## ZrFe₆Ge₆ in Immm
r²SCAN results
volume per atom: 13.9 Å3/atom
lab value: ZrFe6Ge6 (P6/mmm): volume 13.59 Å³/atom (diffraction)

## Fr₂AgBiI₆ in Fm3̄m
r2SCAN+rVV10 results
volume per atom: 43.6 Å3/atom

## RbRu₂(P₂O₇)₂ in P1̄
r²SCAN results
volume per atom: 12.7 Å3/atom

## Na₂CuAlF₇ in Imma
r²SCAN results
volume per atom: 11.8 Å3/atom

## MgMnCrS₄ in C2/c
r²SCAN results
volume per atom: 19.1 Å3/atom

## La4PtGa12 in Im-3m
r²SCAN results
volume per atom: 20.6 Å3/atom

## La2MgRh4As3 in P-4m2
r²SCAN results
volume per atom: 18.6 Å3/atom

## CuHf₄N₃ in R3̄m
r²SCAN results
volume per atom: 13.2 Å3/atom

## KCuAl₂Cl₈ in R3̄
r2SCAN+rVV10 results
volume per atom: 23.9 Å3/atom

## BaAuAmSe₃ in Cmcm
r2SCAN+rVV10 results
volume per atom: 27.0 Å3/atom

## Pd6AlGe in P4/mmm
r²SCAN results
volume per atom: 14.6 Å3/atom

## CaCoO₃ in C2/c
r2SCAN+U results
volume per atom: 10.7 Å3/atom

## Sc₃Rh₇P₄ in C2/m
r²SCAN results
volume per atom: 14.6 Å3/atom

## C₁₄H₂₈CdN₂O₁₂S₂ in P1̄
r2SCAN+rVV10 results
volume per atom: 9.3 Å3/atom

## La2MnRh2 in Immm
r²SCAN results
volume per atom: 22.2 Å3/atom

## ScMgRhAu in F4̄3m
r²SCAN results
volume per atom: 17.0 Å3/atom